Computed values

In the lab, PdS2 (Pbca) shows a = 5.46, b = 5.541, c = 7.531 Å (powder, on the paper's own axes) and a density of 4.75 g/cm³.
Q: What does DFT-LDA give for PdS2 (Pbca)?
A: The lattice parameter a is 5.467 angstrom, the lattice parameter b is 5.529 angstrom, the unit cell dimension c is 6.978 angstrom, the density is 5.371 g/cm3, the average nearest-neighbour interatomic distance is 2.155 angstrom and the minimum distance between any two atoms is 2.077 angstrom.

Task: estimate the r²SCAN+SOC result for Ti3WCN (Imm2) (remark: doubtful: it includes the strain energy of another functional's geometry).
Answer: formation energy from the elements -0.91 eV per atom

Q: What does HSE06@PBE give for a 2D sheet of Bi2Te2S (R-3m) (layer count 2)?
A: The electron affinity χ is 4.38 eV.

Q: What does r2SCAN meta-GGA give for the (10-10) surface of KAlMo2O8 (P-3m1) (4.9 Å film) (remark: doubtful: it includes the strain energy of another functional's geometry)?
A: The surface energy is 2.16 J m-2.

Q: What does optB88-vdW give for a neutral C vacancy in TaNb2CN2 (Immm) (30-atom cell, from the pure elements) (remark: doubtful: it includes the strain energy of another functional's geometry)?
A: The ΔE_f is 0.38 eV.

Task: estimate the PW91 result for the (11-20) Ge3Si2C3 surface (P3m1) (6.6 Å thick) (remark: doubtful: it includes the strain energy of another functional's geometry).
Answer: surface energy 0.82 J m-2

Q: What does rev-vdW-DF2 give for the (11-20) surface of Al3InAsSb3 (R3m) (17.3 Å film)?
A: The E_vac − E_VBM is 4.77 eV.

Task: estimate the HSE06 hybrid DFT result for neutral Va_Br in a sheet of TiPBr (cell size N_atoms = 36) (remark: doubtful: the step to a band edge, which was taken from another method's bands, may not hold here).
Answer: calculated widest band gap in the vicinity of the Fermi level 1.021 eV and calculated highest occupied to lowest unoccupied eigenvalue gap 0.862 eV

Q: What does r2SCAN meta-GGA give for the (10-10) ScAgGe surface (P-62m) (3.9 Å thick)?
A: The vacuum work function is 3.96 eV.

Task: estimate the vdW-DF-cx result for the (010) AlTaN2O surface (Cc) (12.2 Å thick) (remark: doubtful: it includes the strain energy of another functional's geometry).
Answer: surface energy 1.78 J m-2

Task: estimate the DFT (PBE) result for Ga_Fe in Ni3Fe (I4/mmm) (1 in every 8 substituted).
Answer: substitution energy -0.61 eV

Task: estimate the HSE06 hybrid DFT result for neutral Al_P (next to 3 Al and 1 In) in InAlPAs (P3m1) (cell size N_atoms = 36) (remark: doubtful: the moment doesn't fit the electron count, so bands are partly filled on this k-mesh).
Answer: calculated widest band gap in the vicinity of the Fermi level 1.042 eV, calculated highest occupied to lowest unoccupied eigenvalue gap 0.000 eV, total magnetic moment per cell 1 μB and largest on-site spin moment 0.165 μB

Task: estimate the PBE+D3(BJ) result for neutral Va_Bi (site 1 of 2) in BiScSTe2 (R3m) (cell size N_atoms = 30).
Answer: D(E) averaged from about 0.4 eV below to about 0.4 eV above E_F 0.260 states/eV per atom

Q: What does DFT (PBEsol) give for the (001) C54-TiSi2 surface (10.6 Å thick)?
A: The average nearest-neighbour interatomic distance is 2.508 angstrom, the film thickness (nucleus to nucleus) is 8.513 angstrom and the minimum distance between any two atoms is 2.484 angstrom.

Q: What does r2SCAN meta-GGA give for the (100) surface of O'3-NaNiO2 (C2/m) (10.0 Å film)?
A: The magnetic moment per atom is 0.25 μ_B/atom.

Q: What does AM05 give for PtNiGeSi (Pmn21)?
A: The D(E) averaged from about 0.2 eV below to about 0.2 eV above E_F is 0.290 states/eV per atom.

Q: What does DFT-LDA give for the (001) CdSbS2Cl surface (Pnma) (12.8 Å thick)?
A: The surface energy is 0.47 J m-2.

Task: estimate the rSCAN result for a neutral Mg vacancy (site 2 of 3) in Mg5ZnO6 (P2/m) (24-atom cell).
Answer: total magnetic moment per cell 2 μB and largest on-site spin moment 0.241 μB

Q: What does PET-OMAD-S (machine-learned potential) give for the (010) Ga3As2Sb surface (Imm2) (18.5 Å thick)?
A: The surface energy is 0.65 J m-2.

Task: estimate the r2SCAN meta-GGA result for LaBi3Al4O12 (Im-3m).
Answer: formation energy from the elements -2.61 eV per atom

Task: estimate the DFT (PBEsol) result for the (10-10) surface of hcp Ru (P63/mmc) (7.0 Å film).
Answer: surface energy 3.36 J m-2

Q: What does HSE06@PBE give for a sheet of In3GaSe4 (P21/m) (2 layers)?
A: The E_vac − E_VBM is 6.01 eV.

Task: estimate the DFT (PBE) result for As substituting for S (next to 2 Nb and 1 W) in VW2NbS8 (Pmm2) (12.5% As).
Answer: total magnetic moment per cell 0.000 μB

Q: What does WC give for the (001) surface of rock-salt RbF (Fm-3m) (11.2 Å film) (remark: doubtful: it includes the strain energy of another functional's geometry)?
A: The surface energy is 0.14 J m-2.

When SnS2 (2H polytype, hexagonal layered, P-3m1) is measured, the ionisation energy is 6.44 eV (single crystal, (001) face, 300 K, XPS valence band and secondary electron cut-off).
Task: estimate the DFT (PBE) result for the (001) SnS2 surface (Fd-3m) (7.8 Å thick).
Answer: E_vac − E_VBM 6.03 eV

Task: estimate the DFT (PBEsol) result for Pb3ZrHfSnO9 (Pm) (remark: doubtful).
Answer: electron effective mass m* 0.36 m₀

Task: estimate the DFT (PBEsol) result for the (100) CoNiCu surface (Imm2) (6.1 Å thick).
Answer: magnetic moment per atom 0.84 μ_B/atom

Task: estimate the DFT (PBE) result for Bi_Se in a sheet of WSSe (14.3% Bi substitution).
Answer: total magnetic moment per cell 0.980 μB and largest on-site spin moment 0.249 μB

Task: estimate the DFT (PBEsol) result for neutral S_i in Hg2STe (P63mc) (32-atom host supercell, chemical potentials taken from the elemental phases).
Answer: ΔE_f 1.67 eV

Q: What does DFT (PBE) give for the (110) PtAu surface (P4/mmm) (8.0 Å thick)?
A: The average nearest-neighbour interatomic distance is 2.808 angstrom, the film thickness (nucleus to nucleus) is 6.211 angstrom and the minimum distance between any two atoms is 2.767 angstrom.

Task: estimate the HSE06@PBE result for a sheet of SnPt2S6 (C2/m) (2 layers).
Answer: calculated band-gap energy 2.10 eV

Q: What does r2SCAN meta-GGA give for the (010) HfTiMo2C4 surface (C2/m) (7.8 Å thick)?
A: The vacuum work function is 3.83 eV.